RuCo₂PdSi₈ (P4/mmm), at 8 GPa | PBE | calculated energy gap: 0.00 eV
BaSrHfZrO₆ (Pmmm) | HSE06@PBE | calculated energy gap: 5.28 eV
GaVTe₄ (P2/m), under uniaxial strain of -1.5% in the [001] direction | PBE+D3(BJ) | calculated energy gap: 0.00 eV
Zn₃As₂ (Pn-3m) | optB88-vdW | calculated energy gap: 0.00 eV; vs experiment: Zn3As2 (I41/acd): band gap 1.0 eV